DFT results

WC gives ordered Mg0.25Hg0.25Zn0.5O [P3m1] (remark: doubtful: it includes the strain energy of another functional's geometry) a formation energy per atom of -1.41 eV atom⁻¹.
rVV10 gives Sr3Bi2S4Te2 [R-3m] a formation energy per atom of -1.43 eV atom⁻¹.
N12 gives Zn2In3 [P-3m1] a formation energy per atom of 0.14 eV atom⁻¹.
DFT-r2SCAN predicts that Ba2InAlO5 [Imma] has a formation energy per atom of -2.81 eV atom⁻¹.
rVV10 predicts that Mg2SnZnO4 [Pmm2] has a formation energy per atom of -1.98 eV atom⁻¹.
MS-PBEl gives ZnTiF6 [Fm-3m] a formation energy per atom of -2.90 eV atom⁻¹.
MACE-MPA-0 (machine-learned potential) predicts that Ag2ScBSe4 [I-4] has a formation energy per atom of -0.50 eV atom⁻¹.
SCAN gives Ba2Mg2P2O [I4/mmm] (remark: doubtful: it includes the strain energy of another functional's geometry) a formation energy per atom of -1.61 eV atom⁻¹.
DFT-PBEsol gives CaPdBi2O6 [R3] a formation energy per atom of -1.39 eV atom⁻¹.
DFT (LDA) gives MgAl2B2O7 [R32] (remark: doubtful: it includes the strain energy of another functional's geometry) a formation energy per atom of -3.02 eV atom⁻¹.
DFT-r2SCAN gives Cs2NaInBr4 [P2/m] a formation energy per atom of -1.69 eV atom⁻¹.
DFT-r2SCAN predicts that Cs2AgCl [Cmcm] has a formation energy per atom of -1.09 eV atom⁻¹.
PET-MAD-S 1.6 (machine-learned potential) predicts that HgZn5S6 [C222] has a formation energy per atom of -0.88 eV atom⁻¹.
DFT-r2SCAN predicts that MgAuPdZn [F-43m] has a formation energy per atom of -0.54 eV atom⁻¹.
DFT-PBEsol gives ZrGa [P4/mmm] a formation energy per atom of -0.58 eV atom⁻¹.
DFT-r2SCAN gives Cd2TlPN4 [Pmn21] a formation energy per atom of 0.04 eV atom⁻¹.
BEEF-vdW predicts that VWGe4 [C2/m] has a formation energy per atom of 0.01 eV atom⁻¹.
WC gives CsAuZrF6 [C2] (remark: doubtful: it includes the strain energy of another functional's geometry) a formation energy per atom of -2.74 eV atom⁻¹.
MS1 predicts that CaTi2Pt3 [P4/mmm] (remark: doubtful: it includes the strain energy of another functional's geometry) has a formation energy per atom of -0.93 eV atom⁻¹.
GAM gives Fr2AgBiBr3Cl3 [Fmm2] (remark: doubtful: it includes the strain energy of another functional's geometry) a formation energy per atom of -1.29 eV atom⁻¹.
SCAN predicts that KInS2 [R-3m] (remark: doubtful: it includes the strain energy of another functional's geometry) has a formation energy per atom of -1.15 eV atom⁻¹.
DFT-PBEsol predicts that Fe3Ni3Ga2 [Fmmm] (remark: doubtful: it relaxed to a cell whose proportions differ from the given one's by over 8%) has a formation energy per atom of -0.19 eV atom⁻¹.
PET-OMat-S (machine-learned potential) predicts that BaAl2Si2 [P-3m1] has a formation energy per atom of -0.26 eV atom⁻¹.
PET-OMAD-S+D3(BJ) (machine-learned potential) gives KHgSb [P63/mmc] a formation energy per atom of -0.35 eV atom⁻¹.
DFT (LDA) predicts that NaLiSrSiO4 [I-4] has a formation energy per atom of -2.96 eV atom⁻¹.
DFT-PBEsol gives Cu3Sc2AlO6 [C2/m] a formation energy per atom of -2.31 eV atom⁻¹.
WC predicts that CrB-type SrSi [Cmcm] (remark: doubtful: it includes the strain energy of another functional's geometry) has a formation energy per atom of -0.51 eV atom⁻¹. Experiment gives SrSi (Cmcm) a formation enthalpy of -103.4 kJ/mol (powder, 298 K, Knudsen effusion mass spectrometry and weight loss).
OFR2 predicts that CoPtW2P4 [P-3m1] has a formation energy per atom of -0.44 eV atom⁻¹.
RPA@r²SCAN predicts that NbRh3Al2 [P4/mmm] has a formation energy per atom of -0.91 eV atom⁻¹.
DFT (LDA) predicts that Sr2LaBiO6 [R-3] (remark: doubtful: it includes the strain energy of another functional's geometry) has a formation energy per atom of -2.69 eV atom⁻¹.
DFT-r2SCAN gives CuAgGe4P6 [Cm] a formation energy per atom of -0.07 eV atom⁻¹.
rVV10 gives Ta2NbMoS8 [Pmm2] a formation energy per atom of -1.10 eV atom⁻¹.